Computed values

Q: What does LDA (VWN) give for CdSnTe2 (space group P4mm)?
A: The computed E_gap is 0.00 eV.

Q: What does DFT-HSE06 give for C40 CrSi2 (space group P6222) (+2% uniaxial strain along [0001])?
A: The computed E_gap is 1.43 eV.
As measured, unstrained CrSi2 (P6222) has a band gap of 0.35 eV.

Task: estimate the HSEsol result for an atomically thin sheet of Ga2Te2S (in the unit cell of In2Te2S).
Answer: computed E_gap 0.00 eV

Q: What does DFT-HSE06 give for Pb3S2Se (space group P-3m1) (+0.8% (0001) biaxial strain)?
A: The computed E_gap is 0.40 eV.

Task: estimate the LAK result for In3GaTe2Se2 (space group F222) (uniaxial strain ∥ [001]: -2%).
Answer: computed E_gap 0.42 eV

Q: What does DFT-PBE give for V4CP2 (space group P-62m) (-1.5% uniaxial strain along [11-20])?
A: The computed E_gap is 0.00 eV.

Q: What does DFT (LDA) give for Mo2SSe2Te (space group P3m1)?
A: The computed E_gap is 0.60 eV.

Q: What does DFT-HSE06 give for half-Heusler ZrCoSb?
A: The computed E_gap is 1.60 eV.

Q: What does AM05 give for TiNb5W2C4 (space group Pm) (uniaxial strain ∥ [001]: -0.8%)?
A: The computed E_gap is 0.00 eV.

Task: estimate the HSE06@PBE result for BaCaHf2O6 (space group Pm) (+2.25% uniaxial strain along [010], other dimensions held).
Answer: computed E_gap 5.20 eV

Task: estimate the PBE0 result for ZrSn2PtSe8 (space group C2/m) ([001], [010] shear strain component = +3%).
Answer: computed E_gap 1.38 eV

Q: What does DFT (LDA) give for Sr3Fe2O5Br2 (space group I4/mmm) (uniaxial strain ∥ [001]: +0.75%)?
A: The computed E_gap is 0.00 eV.

Q: What does GW (G0W0 from PBEsol) give for tin(IV) oxide (SnO2) (space group P-3m1)?
A: The computed E_gap is 3.18 eV.
In experiments on SnO2 (rutile, P42/mnm), the band gap is 3.5 eV.

Task: estimate the DFT (LDA) result for an atomically thin sheet of TaNbS2Se2 (isotropic in-plane strain of -0.8%).
Answer: computed E_gap 0.00 eV

Task: estimate the LAK result for SrSn2As2 (space group R-3m) (in the unit cell of NaSn2As2).
Answer: computed E_gap 0.00 eV

Task: estimate the r2SCAN+rVV10 result for LaPt2Si (space group R-3m).
Answer: computed E_gap 0.00 eV